Simulation summary

TaRuIrCo in Pmmm (+3.6% uniaxial strain along [010]) was studied in DFT (LDA), where its average DOS within approximately ±0.2 eV of the Fermi level equals 0.907 states/eV per atom and its mean magnitude of the group velocity on the Fermi surface equals 3.729 10⁵ m/s.
Within DFT-PBE, perovskite KTaO₃ is found to have a volume per atom of 13.0 Å³ per atom. In the lab, KTaO3 (Pm-3m) shows a volume of 12.69 Å³/atom (298 K, diffraction).
Pb₂SbTaO₆ in Amm2 was studied in DFT-PBEsol, where its electron effective mass m* equals 0.60 m0.
rocksalt ScN in Fm3̄m was studied in DFT-HSE06, where its calculated lowest direct band-gap energy E_dir equals 2.018 eV. Experiment gives ScN (Fm-3m) a smallest direct gap of 2.1 eV (rock-salt).
Within DFT-PBEsol, ordered Ge₂.₅Sn₀.₅N₄ in I4̄ is found to have a Debye temperature (elastic) of 547.9 K.
Within PET-MAD-S 1.6 (machine-learned potential), Pt6Au5Zn in P-6m2 (+0.8% biaxial strain in the (10-10) plane) is found to have an energy relative to the unstrained structure of 1.416 meV/atom and an average in-plane stress (tensile positive) of 1.783 GPa.
Within PET-OMat-S (machine-learned potential), Ru₂Si in P6₃/mmc is found to have a formation enthalpy of -0.16 eV per atom.
4H-GeC (-1% biaxial strain in the (0001) plane) was studied in GFN1-xTB (tight binding), where its orientationally averaged effective hole mass (harmonic average) equals 0.586 m0, its energy relative to the unstrained structure equals 3.038 meV/atom and its average in-plane stress (tensile positive) equals -3.995 GPa.